HSE12s+SOC gives Nb4Se3S (P-6m2) (at 10 GPa) (remark: doubtful: the average over energy may be far from the value at the Fermi level itself, and can even change the other way) a density of states within about 0.2 eV of the Fermi energy of 0.407 states/eV per atom.

r2SCAN+SOC predicts that La2Ag3Ga (Cm) has a density of states within about 0.2 eV of the Fermi energy of 0.655 states/eV per atom.

r2SCAN+D3(BJ) predicts that VBr2 (P-3m1) has a magnetic moment of 1.00 μB/atom.

r²SCAN predicts that D022 MoNi3 has a B0 of 256 GPa.

r²SCAN predicts that BaHfN2 (P4/nmm) has a lowest optical phonon frequency at Γ (imaginary shown as negative) of 70.98 cm^-1, a directionally averaged lattice thermal conductivity κL at 300 K of 7.151 W/mK, a κ_lat ⊥ c at 300 K of 8.414 W/mK, a lattice thermal conductivity κL along c at 300 K of 4.626 W/mK and a mean κ_lat of the monoisotopic crystal at T = 300 K of 7.183 W/mK.

r²SCAN predicts that AlNbO4 (F-43m) (at 8 GPa) (remark: without LO-TO splitting) has a highest Γ-point phonon frequency of 1145 cm^-1.

GGA-PBEsol predicts that Sn2Ge5Si (P3m1) has an atomic volume of 25.3 Å^3/atom.

GGA-PBEsol predicts that BaCrF6 (R-3m) (-1% biaxial strain in the (0001) plane) has a calculated energy gap of 0.00 eV.

PET-OMat-S (machine-learned potential) gives ZrNi2Cu3 (P6/mmm) a lowest optical phonon frequency at Γ (imaginary shown as negative) of 14.56 cm^-1.

SOGGA gives L12-ordered Ni3Co (under biaxial strain of +2.4% in the (001) plane) a magnetic moment of 0.91 μB/atom. When unstrained Co0.25Ni0.75 (alloy, fcc, Fm-3m) is measured, the saturation moment per atom is 0.876 μB (298 K).

HSE gives VGaCo2 (P4/mmm) an E_form of -0.24 eV per atom. Experiment gives VGaCo2 (Fm-3m) a formation enthalpy of -113.6 kJ/mol (powder, 298 K, high-temperature direct synthesis calorimetry).

GGA-PBEsol gives BaCa3Zn4Ge4 (C2/m) (-2.4% uniaxial strain along [001], other dimensions held) a density of states within about 0.4 eV of the Fermi energy of 0.258 states/eV per atom, an energy relative to the unstrained structure of 5.917 meV/atom and a σ (uniaxial, tension positive) of -3.621 GPa.

HSE gives WRuSiGe3 (Amm2) a calculated energy gap of 0.00 eV.

GGA-PBEsol predicts that Sn5SSe3Te (R3m) (constrained to the Ge5SSe3Te lattice) has a lowest optical phonon frequency at Γ (imaginary shown as negative) of 57.54 cm^-1.

r2SCAN+D3(BJ) predicts that RbBaBO3 (C2/m) (remark: without LO-TO splitting) has a highest Γ-point phonon frequency of 1262 cm^-1.

r²SCAN gives AuCu4In3 (Pmm2) an E_form of 0.05 eV per atom.

MACE-MPA-0 (machine-learned potential) predicts that BaSrCaB2O6 (Cm) has an E_form of -3.00 eV per atom.

LAK gives RbKBaSrCl6 (R3) (remark: doubtful) a hole eff. mass (directional harmonic avg.) of 5.691 mₑ.

GGA-PBEsol predicts that HfZr3Mo6Cr2 (R3m) has an E_form of -0.10 eV per atom.

r²SCAN gives Ba2GaVO6 (Fm-3m) (remark: without LO-TO splitting) a highest Γ-point phonon frequency of 723 cm^-1.

HSE06+BSE predicts that zircon-type HfSiO4 (+3% [110]/[001] shear strain) has a binding energy Eb of the lowest-energy direct exciton of 0.985 eV, an excitation energy of the lowest-lying bright excitonic state of 6.178 eV and an index of refraction at 589 nm (excitons included) of 2.025.

r²SCAN predicts that SrAl2S4 (I422) has an elastic stiffness constant C13 of 19.81 GPa, an elastic stiffness constant C33 of 130.1 GPa, an elastic stiffness constant C44 of 26.26 GPa, a Hill-averaged Poisson ratio of 0.238, a longitudinal wave speed cL in a polycrystal of 5.227 km s⁻¹ and an aggregate shear-wave velocity VS of 3.067 km s⁻¹.

v2-sregTM predicts that BeHgGeSe4 (I-4) has a hole eff. mass (directional harmonic avg.) of 0.288 mₑ.

vdW-DF2 gives TiAl3-type VPd3 a lowest optical phonon frequency at Γ (imaginary shown as negative) of 116.6 cm^-1.

r²SCAN gives NaK3TiS4 (P-43m) an E_form of -1.28 eV per atom.

DFT-LDA gives Mg3Sc3Pt2 (P-62m) a calculated energy gap of 0.00 eV.

PET-OMat-S (machine-learned potential) gives HgIn4P4Se (R3m) an elastic stiffness constant C44 of 22.11 GPa, a Hill-averaged Poisson ratio of 0.292, a longitudinal wave speed cL in a polycrystal of 4.130 km s⁻¹, an aggregate shear-wave velocity VS of 2.237 km s⁻¹ and a Debye temperature from elastic constants of 247.2 K.

HSE06+D3(BJ) gives ZrTeS4 (P2/m) (remark: without LO-TO splitting) a highest Γ-point phonon frequency of 332 cm^-1.

HSE predicts that CaCdSe2 (R-3m) (constrained to the CaMgSe2 lattice) has a calculated energy gap of 2.80 eV.

RPA@r2SCAN gives Zr2Ag2AlGa (P-6m2) (remark: doubtful: the cell and its end members may not have kept one structure) an excess enthalpy over a mechanical mixture of P-6m2 ZrAgAl and P-6m2 ZrAgGa of -2.817 meV/atom.

r²SCAN predicts that wurtzite InSb (P63mc) (+4.5% shear strain between [0001] and [1-100]) (remark: doubtful: differences from other cells or methods may come from unequal k-meshes, smearings or other settings) has a lowest optical phonon frequency at Γ (imaginary shown as negative) of 30.99 cm^-1.

HSE12s predicts that L12 MnNi3 (+1% uniaxial strain parallel to [110]) (remark: doubtful: the cell isn't fully relaxed) has a calculated energy gap of 0.00 eV. In experiments on unstrained MnNi3 (ordered fcc, Pm-3m), the band gap is 0 eV (metallic, no gap).